Calculated properties

Q: What does LDA give for TiNb4C2N3 (R-3m) (at 5 GPa)?
A: The density of electronic states g(E) within roughly 0.2 eV on either side of the Fermi level is 0.388 states/eV per atom.

Q: What does PBE give for a 2D sheet of MoTe4W (ε_biax = +2.4% in plane)?
A: The hole effective mass (harmonic mean over directions) is 0.481 m_0, the E(ε) − E(0) is 13.65 meV per atom and the mean normal membrane stress (tension positive) is 2.325 N/m.

Q: What does PET-OMAD-S (machine-learned potential) give for GeSSeSn (R3m, no. 160)?
A: The single-crystal elastic constant C44 is 37.33 GPa, the ν (Hill average) is 0.266, the aggregate compressional wave velocity VP is 3.802 km/s, the polycrystalline shear wave velocity is 2.148 km/s and the elastic-constant Debye temperature TD is 250.8 K.

Q: What does vdW-DF-cx give for AlN4ScY2 (Cmmm, no. 65)?
A: The hole effective mass (harmonic mean over directions) is 0.318 m_0.

Q: What does PBE give for Ge2Si (C2/m, no. 12) (4 GPa)?
A: The atomic volume is 21.6 Å³/atom.

Q: What does rSCAN give for FeMnNiPt (Pmmm, no. 47) (remark: doubtful)?
A: The Fermi-surface average of vF is 4.638 10⁵ m/s.

In experiments on Sr2MgWO6 (I4/m) at ambient pressure, the optical gap is 3.6 eV (onset of absorption, approximate).
Task: estimate the HSE06@PBE result for Sr2MgWO6 (I4/m) (at 10 GPa).
Answer: theoretical VBM–CBM gap 4.88 eV

Q: What does LDA give for AlInN3Sc (C2/m, no. 12) (biaxially strained by -1.2% in the (100) plane) (remark: doubtful)?
A: The hole effective mass (harmonic mean over directions) is 0.471 m_0.

Experiment gives CdSnO3 (Pnma) a band gap of 3.0 eV (powder).
Task: estimate the r2SCAN+rVV10 result for CdSnO3 (R32).
Answer: theoretical lowest direct bandgap 1.180 eV

Q: What does PBE give for O10P4SbTa (Pc, no. 7)?
A: The theoretical lowest direct bandgap is 1.655 eV.

Task: estimate the PET-OMat-S (machine-learned potential) result for AlGaInP3 (P3m1, no. 156).
Answer: Voigt–Reuss–Hill shear modulus 39.70 GPa, E_VRH 100.2 GPa, single-crystal elastic constant C11 125.2 GPa, single-crystal elastic constant C12 46.22 GPa, single-crystal elastic constant C13 34.61 GPa and single-crystal elastic constant C33 150.4 GPa

Q: What does PBE give for indium gallium zinc oxide (R3m, no. 160) (biaxially strained by +0.8% in the (0001) plane)?
A: The lattice strain Δd/d0 of the (0001) planes is -0.758 %.

Task: estimate the PBE result for La2NiO6Sn (Fm-3m, no. 225) (10 GPa).
Answer: maximum atom-resolved spin moment 1.539 Bohr magnetons

Task: estimate the PBE result for Y3Sc3InN7 (R3m).
Answer: me* 0.33 m_0

Q: What does PBE give for Au4Li (R-3m, no. 166) (biaxially strained by -0.5% in the (0001) plane)?
A: The density of electronic states g(E) within roughly 0.2 eV on either side of the Fermi level is 0.279 states/eV per atom, the E(ε) − E(0) is 0.521 meV per atom and the direction-averaged in-plane stress σip (positive for tension) is -0.642 GPa.

Task: estimate the SevenNet-0 (machine-learned potential) result for BaIrO4Sr (I4mm, no. 107).
Answer: atomic volume 15.1 Å³/atom